Simulation summary

LDA run on Ir2Sc4Li (space group R-3m, No. 166) finished: density of states within about 0.2 eV of the Fermi energy = 0.854 states/eV per atom
r²SCAN run on fergusonite NbLuO4, -1% uniaxial strain along [010] finished: hole eff. mass (directional harmonic avg.) = 1.850 m0, strain energy per atom = 0.811 meV atom⁻¹, stress along the uniaxial loading direction (positive for tension) = -2.202 GPa
GGA-PBEsol run on In4AlPAs4 (space group Cm), +1% biaxial strain in the (001) plane finished: volume per atom = 26.7 Å^3/atom
GGA-PBEsol run on Ta7YO19 (space group P-6c2, No. 188) finished: computed band gap = 3.29 eV
LDA run on rutile RuO2 finished: density of states within about 0.2 eV of the Fermi energy = 0.571 states/eV per atom
r²SCAN run on ScPS2 (space group C2/c) finished: ⟨dNN⟩ (P site, 2-fold coordination) = 2.180 Å
HSE run on SnGeS3 (space group P2_1/c, No. 14) finished: computed lowest direct bandgap = 2.436 eV; vs lab value: band gap = 2.23 eV
HSE run on UCa2As2O10 (space group C2/m, No. 12) finished: computed band gap = 4.11 eV
PET-OMAD-S+D3(BJ) (machine-learned potential) run on Bi2S2Se (space group R3m, No. 160) finished: modulus of rigidity (Hill average) = 24.25 GPa, VRH-averaged elastic modulus E = 61.75 GPa, elastic modulus C11 = 87.62 GPa, elastic modulus C12 = 28.42 GPa, elastic modulus C13 = 32.58 GPa, elastic modulus C33 = 54.96 GPa
r²SCAN run on NbWSi4C6 (space group P3m1, No. 156) finished: density of states within about 0.4 eV of the Fermi energy = 0.303 states/eV per atom
r²SCAN run on Ru2SrSe6 (space group P-31m, No. 162) finished: volume per atom = 22.8 Å^3/atom
GGA-PBEsol run on Y3Li2SrS6 (space group C2/m, No. 12) (remark: without LO-TO splitting) finished: ω_max(Γ) = 307 cm^-1
PET-OMat-S (machine-learned potential) run on Pd5Ni5Fe2 (space group Pmm2, No. 25), Pmm2 order with 67% unlike pairs finished: E_form = -0.04 eV per atom
r²SCAN run on CuSi (space group P6_3/mmc, No. 194) finished: average electron speed at the Fermi level = 8.211 10⁵ m/s, total energy with respect to the Immm structure = 372.3 meV atom⁻¹
GGA-PBEsol run on RuCaSrBaO6 (space group F-43m, No. 216) (remark: not the ground state) finished: E_form = -2.28 eV per atom
WC run on PdCoFe2 (space group I4/mmm, No. 139), on the lattice of Fe2CoNi finished: density of states within about 0.2 eV of the Fermi energy = 1.270 states/eV per atom, average electron speed at the Fermi level = 2.714 10⁵ m/s, spin polarisation near the Fermi level = 19.26 %, maximum site-projected spin moment = 2.329 μB